Computed values

[DFT-r2SCAN] tetragonal CuRh₃ in I4/mmm, tetragonal: average volume per atom = 13.2 Å^3/atom
[rev-vdW-DF2] triclinic CuC₂NH₂Br in P1̄, triclinic: average volume per atom = 13.6 Å^3/atom [measured: volume = 13.89 Å³/atom (120 K, diffraction)]
[DFT (LDA)] hexagonal NbS in P6̄m2, hexagonal, (101̄0) biaxial strain, ε = +2%: average volume per atom = 15.3 Å^3/atom [measured: unstrained NbS (P-6m2): volume = 15.55 Å³/atom (diffraction)]
[OFR2] rhombohedral Au₂InSnSb₂ in R3m, rhombohedral (remark: doubtful: it relaxed to a cell whose proportions differ from the given one's by over 8%): average volume per atom = 25.3 Å^3/atom
[DFT-PBEsol] tetragonal ZnNi₂In in P4/mmm, tetragonal: average volume per atom = 13.3 Å^3/atom
[HSEsol+SOC] hexagonal BaLiSn in P6₃/mmc, hexagonal: average volume per atom = 31.7 Å^3/atom
[DFT-PBEsol] tetragonal GaAlPSb in P4̄m2, tetragonal: average volume per atom = 24.3 Å^3/atom
[MACE-MPA-0 (machine-learned potential)] rhombohedral Nb₄Rh in R3̄m, rhombohedral: average volume per atom = 17.2 Å^3/atom
[DFT-PBEsol] Zn4SSe3 in P-43m: average volume per atom = 21.6 Å^3/atom
[DFT-r2SCAN] monoclinic Sr₂CaPd₃Si₆ in C2/m, monoclinic: average volume per atom = 20.3 Å^3/atom
[DFT-PBEsol] rhombohedral Sn₄TeSeS₆ in R3m, rhombohedral: average volume per atom = 24.8 Å^3/atom
[DFT-PBEsol] orthorhombic CdSO₄ in Cmcm, orthorhombic: average volume per atom = 13.2 Å^3/atom [measured: CdSO4 (Pmn21): volume = 12.12 Å³/atom (diffraction)]